{"compound": "trigonal Pd7Ni2Sn2Sb", "space_group": "P-3m1", "system": "external pressure of 4 GPa", "method": "PET-MAD-S 1.6 (machine-learned potential)", "volume [Å³ per atom]": 15}
{"compound": "orthorhombic C6H15Cl3CuN2O", "space_group": "Pna21", "method": "CHGNet 0.3.0+D3(BJ) (machine-learned potential)", "volume [Å³ per atom]": 9, "measured": "volume 9.76 Å³/atom (93 K, diffraction)"}
{"compound": "cubic TlPbBr3", "space_group": "Pm-3m", "method": "GGA-PBEsol", "volume [Å³ per atom]": 39}
{"compound": "HfTiO4", "space_group": "P-421m", "method": "MS2", "volume [Å³ per atom]": 11}